Simulation summary

Compound & Space group & Case & expt. & Method & Remark & Result \\
\hline
Ba4N2FBr & R-3m & - & - & r²SCAN+SOC & - & direction-averaged hole mass m$_{h}$ (harmonic mean) 2.592 mₑ \\
La3Tl2Ga & P-3m1 & - & - & r²SCAN & without LO-TO splitting & top zone-centre optical mode 122 cm^-1 \\
Hf$_{3}$CN$_{2}$ & Immm & - & - & LDA & doubtful: it includes the strain energy of another functional's geometry & ΔE$_{f}$ -1.86 eV atom⁻¹ \\
BeCdO$_{2}$ & I$\bar{4}$2d & +2% axial strain in the [100] direction & - & PBEsol & - & theoretical lowest direct band-gap energy E$_{dir}$ 1.452 eV \\
MgTe & F$\bar{4}$3m & -1% axial strain in the [110] direction & - & PET-OMAD-S (machine-learned potential) & - & mean phonon thermal conductivity κ$_{ph}$ at a temperature of 300 K 9.535 W m⁻¹ K⁻¹; isotropic average of the lattice thermal conductivity tensor at 300 K in the absence of isotopic disorder 9.836 W m⁻¹ K⁻¹ \\
PSF3 & Pmn21 & at 1 GPa & - & r²SCAN+D3(BJ) & - & lowest Γ-point phonon frequency excluding acoustic modes (imaginary reported as negative) 56.63 cm^-1 \\
CsAg$_{2}$Cl$_{3}$ & Immm & - & - & PBEsol & - & lowest Γ-point phonon frequency excluding acoustic modes (imaginary reported as negative) 28.85 cm^-1; average high-frequency dielectric constant 3.859; long-wavelength refractive index n$_{∞}$ averaged over polarisation directions 1.964 \\
Cu$_{2}$VS$_{4}$ & P$\bar{4}$2m & - & - & rVV10 & - & B$_{0}$ 29 GPa \\
SiSe$_{2}$ & Ibam & at a pressure of 2 GPa & SiSe2 (bulk chain structure of edge-sharing tetrahedra, Ibam) at ambient pressure: highest zone-centre phonon 515 cm⁻¹ (Raman) & HSE06+D3 & without LO-TO splitting & top zone-centre optical mode 528 cm^-1 \\
BTe & P$\bar{3}$m1 & - & - & PBEsol+D3(BJ) & without LO-TO splitting & top zone-centre optical mode 1008 cm^-1 \\
PtPdTl & C2/m & - & - & r²SCAN & - & atomic volume 17.4 Å³ per atom \\
ordered Hg$_{0.2}$Zn$_{0.8}$Te & R3m & at a pressure of 2 GPa & - & DD-r²SCANH+SOC & - & theoretical lowest direct band-gap energy E$_{dir}$ 1.300 eV \\